Calculated properties

Calculations on TiVGe [I4/mmm, #139] (uniaxial [100] strain of +1%, laterally clamped) with MACE-MPA-0 (machine-learned potential) yield a lowest optical phonon at the zone centre (negative if imaginary) of 125.5 cm⁻¹.
Calculations on Zr$_{2}$CSi [P6$_{3}$/mmc, #194] with HSE06 hybrid DFT yield a lowest optical phonon at the zone centre (negative if imaginary) of 84.41 cm⁻¹.
With r2SCAN+rVV10, we obtain for ZrSeTe [C2/m, #12] (uniaxial strain ε = +0.8% along [100]) a lowest optical phonon at the zone centre (negative if imaginary) of 64.68 cm⁻¹.
Calculations on Ga4P2AsSb [I-4] with GFN1-xTB (tight binding) yield a lowest optical phonon at the zone centre (negative if imaginary) of 60.15 cm⁻¹.
Calculations on Ca$_{2}$Co$_{2}$BSi [Immm, #71] (under biaxial strain of -3% in the (100) plane) with r2SCAN meta-GGA yield a lowest optical phonon at the zone centre (negative if imaginary) of 107.9 cm⁻¹.
With SevenNet-l3i5 (machine-learned potential), we obtain for ZrGeSb [P4/nmm, #129] (uniaxial [001] strain of +2%, laterally clamped) a lowest optical phonon at the zone centre (negative if imaginary) of 46.63 cm⁻¹.
With HSE06 hybrid DFT, we obtain for Nb2Sn [Cmmm] a lowest optical phonon at the zone centre (negative if imaginary) of 94.28 cm⁻¹.
With r2SCAN+D3(BJ), we obtain for ceria (CeO$_{2}$) [Fm$\bar{3}$m, #225] ([001], [110] shear strain component = +1.5%) a lowest optical phonon at the zone centre (negative if imaginary) of 270.1 cm⁻¹, a mean electronic relative permittivity of 6.904 and a long-wavelength refractive index (mean over directions) of 2.628. In experiments on unstrained CeO2 (Fm-3m), the electronic permittivity is 5.31 (single crystal, transmissivity and reflectivity). In experiments on unstrained CeO2 (fluorite, Fm-3m), the refractive index is 2.2 (infrared).
Calculations on silicon ditelluride [I$\bar{4}$2d, #122] (uniaxial strain ε = +1.6% along [001]) with DFT (PBEsol) yield a lowest optical phonon at the zone centre (negative if imaginary) of 40.25 cm⁻¹, a mean lattice thermal conductivity at 300 K of 1.503 W/(m K), a lattice thermal conductivity across the c axis at 300 K of 1.289 W/(m K), a lattice thermal conductivity along the c axis at 300 K of 1.930 W/(m K) and a mean lattice thermal conductivity at 300 K with a single isotope of each element of 1.536 W/(m K).
Calculations on La6IrO12 [R-3] with HSE06 hybrid DFT yield a lowest optical phonon at the zone centre (negative if imaginary) of 83.57 cm⁻¹.
With DFT (PBEsol), we obtain for MgAl$_{2}$Te$_{4}$ [P$\bar{4}$2m, #111] a lowest optical phonon at the zone centre (negative if imaginary) of 56.28 cm⁻¹, a mean electronic relative permittivity of 7.443, a mean lattice thermal conductivity at 300 K of 4.686 W/(m K), a lattice thermal conductivity across the c axis at 300 K of 5.698 W/(m K), a lattice thermal conductivity along the c axis at 300 K of 2.661 W/(m K) and a mean lattice thermal conductivity at 300 K with a single isotope of each element of 4.821 W/(m K).
Calculations on BeCdO2 [Pmc21] with N12 yield a lowest optical phonon at the zone centre (negative if imaginary) of 81.73 cm⁻¹, a mean electronic relative permittivity of 4.460 and a long-wavelength refractive index (mean over directions) of 2.112.